Calculated properties

rock-salt GeTe; GGA-PBEsol; ΔEf -0.09 eV per atom [experiment: GeTe (R3m): formation enthalpy = -7.8 kcal/mol (298 K)]
monoclinic AlGaYN3 (#8); GGA-PBE; ΔEf -1.10 eV per atom
tetragonal MnBiO2S (#99); r2SCAN+rVV10 (remark: doubtful: it includes the strain energy of another functional's geometry); ΔEf -1.42 eV per atom
orthorhombic NiFe3B2 (#63); GGA-PBEsol; ΔEf -0.34 eV per atom
RuCo2NiSi8 (R3m); SCAN (remark: doubtful: it includes the strain energy of another functional's geometry); ΔEf -0.38 eV per atom
trigonal ordered In0.5Ga0.5P (#156); GGA-PBE; ΔEf -0.28 eV per atom
AgF2H (R-3m); revTPSS; ΔEf -1.11 eV per atom
Th5Sn3 (P63/mcm); r2SCAN meta-GGA; ΔEf -0.57 eV per atom [experiment: formation enthalpy = -510.4 kJ/mol (298 K, direct synthesis calorimetry)]
monoclinic Nb2TaC3 (#10); r2SCAN meta-GGA; ΔEf -0.71 eV per atom
trigonal Hg3Cd2MgTe6 (#156); r2SCAN meta-GGA; ΔEf -0.46 eV per atom
trigonal CdAg2GeO4 (#164); r2SCAN meta-GGA (remark: doubtful: it includes the strain energy of another functional's geometry); ΔEf -0.75 eV per atom
monoclinic HfO2; GGA-PBEsol (remark: doubtful: it includes the strain energy of another functional's geometry); ΔEf -3.67 eV per atom [experiment: formation enthalpy = -1144.7 kJ/mol (monoclinic, 298 K)]
GaAlN2 (Cm); SevenNet-0 (machine-learned potential); ΔEf -0.99 eV per atom
Hg2SeTe (P3m1); revTPSS; ΔEf -0.11 eV per atom
monoclinic ordered Cd0.5Zn0.5MnTe2 (#6); GGA-PBEsol (remark: doubtful: it includes the strain energy of another functional's geometry); ΔEf -0.10 eV per atom
orthorhombic HfGeO4 (#65); DFT-LDA (remark: doubtful: it includes the strain energy of another functional's geometry); ΔEf -2.84 eV per atom
InBPAs (P-4m2); r2SCAN+SOC (remark: doubtful: it includes the strain energy of another functional's geometry); ΔEf 0.02 eV per atom
trigonal Pb2Mo3C3Sn2 (#156); PET-MAD-S 1.6 (machine-learned potential) (remark: doubtful: it includes the strain energy of another functional's geometry); ΔEf 0.50 eV per atom
orthorhombic Ru3CoHf2Si4 (#21); DFT-LDA (remark: doubtful: it includes the strain energy of another functional's geometry); ΔEf -0.73 eV per atom
cubic ordered PbS0.5Se0.5 (#227); GGA-PBEsol; ΔEf -0.54 eV per atom
In3AlAsSb3 (Pmm2); PET-OMAD-S (machine-learned potential); ΔEf -0.11 eV per atom
tetragonal CdHg6Li (#123); optB86b-vdW; ΔEf -0.10 eV per atom
trigonal HfWSTe3 (#156); PET-OMat-S (machine-learned potential) (remark: doubtful: it includes the strain energy of another functional's geometry); ΔEf -0.55 eV per atom
trigonal Hg2PbSSe2 (#164); r2SCAN meta-GGA; ΔEf -0.28 eV per atom
orthorhombic SnLiNO (#29); GGA-PBE (remark: doubtful: it includes the strain energy of another functional's geometry); ΔEf -0.90 eV per atom
MgCoPCl (I-4m2); WC (remark: not the ground state; doubtful: it includes the strain energy of another functional's geometry); ΔEf -0.40 eV per atom
monoclinic ZnMn3Li4O8 (#12); PBE+U; ΔEf -2.08 eV per atom
EuSb2Nb2O9 (Cmc21); PBE+U; ΔEf -2.67 eV per atom
trigonal Al2NP (#156); GGA-PBE (remark: doubtful: it includes the strain energy of another functional's geometry); ΔEf -0.68 eV per atom
Ag2FeGeO4 (Pc); PBE+U; ΔEf -1.28 eV per atom
triclinic Co3CaCs4F12 (#1); PBE+U; ΔEf -2.93 eV per atom
Ag2Cu3NiSn2 (Pm); r2SCAN meta-GGA (remark: doubtful: it includes the strain energy of another functional's geometry); ΔEf 0.08 eV per atom